DFT results

aluminum gallium nitride Al3GaN4 (space group P3m1, No. 156), +3% shear deformation between [1-100] and [0001] by DFT-LDA => calculated smallest direct gap 3.132 eV [measured: Al0.75Ga0.25N (alloy, wurtzite, P63mc): band gap = 5.25 eV (film, 300 K, deep-UV photoluminescence)]
MgPbSSe (space group R3m, No. 160) by PET-MAD-S 1.6 (machine-learned potential) => formation energy -1.1 eV/atom
tin platinum selenide Sn2PtSe6 (space group P-3m1, No. 164), ε_[11-20] = -1.2%, uniaxial by PET-MAD-S 1.6+D3(BJ) (machine-learned potential) => volume 24 Å³/atom
Ni3Si (space group Pm-3m), +1% biaxial strain in the (001) plane by AM05 => lowest optical phonon at the zone centre (negative if imaginary) 200.9 cm⁻¹